DFT results

crystal	symmetry	case	experimental value	functional	remark	bulk elastic modulus [GPa]
InI	Pm-3m	-	-	r²SCAN	-	20
TiSn4S10	P-3m1, no. 164	-	-	MACE-MPA-0+D3(BJ) (machine-learned potential)	-	45
IrBi3	Im-3, no. 204	-	-	GGA-PBEsol	-	86
zinc blende gallium antimonide	-	-	bulk modulus 57 GPa	GGA-PBEsol	doubtful: differences from other cells or methods may come from unequal k-meshes, smearings or other settings	51
Sc8YInN10	P-1, no. 2	-	-	MACE-MPA-0 (machine-learned potential)	-	177
Rb2LiInCl6	P4/mmm, no. 123	-	-	GGA-PBEsol	-	22
SnSe	Fm-3m	on the lattice of PbSe	unstrained SnSe (alpha-SnSe, GeS type, orthorhombic Pnma): bulk modulus 31.1 GPa (synchrotron powder XRD in DAC)	PW91	-	36
trigonal Te	P3121	-	bulk modulus 22 GPa (trigonal)	RPBE+D3	-	23
Cr6GaPb	Pm-3, no. 200	-	-	PET-OMat-S (machine-learned potential)	-	159
BiVSe4	P2_1/m, no. 11	initial structure: P21	-	PET-OMat-S (machine-learned potential)	-	5
calcium	Fm-3m, no. 225	under 8 GPa	Ca (fcc, Fm-3m) at ambient pressure: bulk modulus 17.2 GPa (298 K, annealed)	PBEsol+D3(BJ)	-	43
In2Ga2P3Sb	Cmm2, no. 35	-	-	PET-OMAD-S (machine-learned potential)	-	62
LaNdH6	R-3m, no. 166	-	-	PET-OMat-S (machine-learned potential)	-	79
Al3P2As	P3m1, no. 156	-	-	GFN1-xTB (tight binding)	-	69
LuIn3	Pm-3m, no. 221	-	-	CHGNet 0.3.0 (machine-learned potential)	-	58
PbCaNb2O6	P4/mmm, no. 123	-	-	MACE-MPA-0 (machine-learned potential)	-	171